Simulation summary

When rock-salt AlN co-doped with 33.3 at.% Zn and 16.7 at.% V (cation basis) (fully relaxed Al24Zn16V8N48 supercell, one special quasi-random structure) is calculated with LDA (remark: not checked against measurements), the lattice parameter a is 4.120 angstrom.
We ran GGA-PBEsol on a (110)-stacked superlattice of perovskite-structured SrTiO3 and CaHfO3 (1 and 1 cation planes in turn, stress-free, space group Ccc2, pseudocubic axes a ≤ b) (remark: not checked against measurements) and found that its lattice parameter a is 3.916 angstrom, its cell length b is 3.916 angstrom, its length of lattice vector c is 4.032 angstrom, its V/Z is 61.84 Å^3, its average bond angle at anions shared by neighboring octahedra is 153.6 deg and its largest absolute difference between a cell angle and 90° is 0.1 deg.
When wurtzite ZnO with 8.33% of the anions replaced by Se (fully relaxed Zn48O44Se4 supercell) is calculated with r2SCAN+rVV10 (remark: not checked against measurements), the lattice parameter a is 3.282 angstrom and the unit-cell dimension along the c axis is 5.298 angstrom.
We ran r²SCAN on vacancy-compensated Hf-doped zinc-blende Al0.67Sc0.33N (Hf on 6.25% and vacancies on 2.08% of cation sites) (fully relaxed Al28Sc16Hf3N48 supercell, one special quasi-random structure) (remark: not checked against measurements) and found that its lattice parameter a is 4.582 angstrom.
When GaAu2Mg (space group P63/mmc) is calculated with GGA-PBEsol, the lattice parameter a is 4.3763 angstrom and the length of lattice vector c is 8.6148 angstrom. Experiment gives it a = 4.402, c = 8.54 Å (297 K, X-ray diffraction).
When perovskite SrTiO3 with 1 Hf for Ti in 8 formula units (stress-free, space group R3, pseudocubic axes a ≤ b ≤ c) is calculated with GGA-PBEsol (remark: not checked against measurements), the lattice parameter a is 3.920 angstrom, the cell length b is 3.920 angstrom, the length of lattice vector c is 3.920 angstrom, the V/Z is 60.23 Å^3, the average bond angle at anions shared by neighboring octahedra is 166.9 deg and the largest absolute difference between a cell angle and 90° is 0.1 deg.
We ran r²SCAN on SnP (space group I4mm) and found that its lattice parameter a is 3.835 angstrom and its length of lattice vector c is 6.086 angstrom. Experimentally, SnP (I4mm) has a = 3.831, c = 5.963 Å (GeP type, tetragonal, high-pressure phase quenched to ambient, powder X-ray diffraction).
When Pd5La (space group P6/mmm) is calculated with r²SCAN, the lattice parameter a is 5.347 angstrom and the length of lattice vector c is 4.467 angstrom. In experiments on Pd5La (P6/mmm), a = 5.3, c = 4.431 Å (diffraction).
When w-Al0.67Sc0.33N:Y with Y at 8.33% of cation sites ((0001) thin film under 0% biaxial strain, one quasirandom Al28Sc16Y4N48 supercell) is calculated with LDA (remark: not checked against measurements), the lattice parameter a is 3.310 angstrom and the unit-cell dimension along the c axis is 4.931 angstrom.
When rutile TiO2 with 1 Ca for Ti and 2 F for O in 8 formula units (lowest arrangement found, stress-free, space group P1, the ideal rutile cell's axes a ≤ b) is calculated with GGA-PBEsol (remark: not checked against measurements), the lattice parameter a is 4.659 angstrom, the cell length b is 4.674 angstrom, the length of lattice vector c is 3.018 angstrom, the V/Z is 32.85 Å^3 and the largest absolute difference between a cell angle and 90° is 1.0 deg.
We ran GGA-PBEsol on zinc blende Al0.67Sc0.33N with Ge on 18.8% of the cation sites and compensating vacancies on 6.25% of the cation sites (stress-free, one quasi-random Al20Sc16Ge9N48 cell) (remark: not checked against measurements) and found that its lattice parameter a is 4.552 angstrom.
When anatase TiO2 ((101) film at -3% biaxial strain, space group C2/m, the ideal anatase cell's axes) is calculated with LDA (remark: not checked against measurements), the lattice parameter a is 3.801 angstrom, the cell length b is 3.630 angstrom, the length of lattice vector c is 9.377 angstrom, the V/Z is 32.27 Å^3 and the largest absolute difference between a cell angle and 90° is 4.0 deg.